Compound	Space group	System	Functional	Result	experiment
GaInN2	Pm, no. 6	-	DD-RSH-CAM	theoretical max. energy gap near E_F 1.411 eV; theoretical occupied-unoccupied gap 1.411 eV	In0.5Ga0.5N (alloy, wurtzite, P63mc): band gap = 1.75 eV (film, 295 K, optical absorption)
Au2Cs3KP2	Pm, no. 6	Li_i×, 32-atom cell	HSE	theoretical max. energy gap near E_F 1.410 eV; theoretical occupied-unoccupied gap 0.000 eV	-
AlPSZn	R3m, no. 160	Ga_Zn, 1 in 16	MS0	theoretical max. energy gap near E_F 2.510 eV; theoretical occupied-unoccupied gap 0.000 eV	-
magnesium orthovanadate (Mg3V2O8)	Cmce, no. 64	Na_Mg (site 2 of 2), 1 in 6	HISS	theoretical max. energy gap near E_F 4.492 eV; theoretical occupied-unoccupied gap 0.106 eV; total spin magnetic moment of the cell 1 Bohr magnetons; maximum local spin moment 0.356 Bohr magnetons	undoped Mg3V2O8 (Cmce): optical gap = 3.85 eV (fundamental absorption boundary, optical absorption)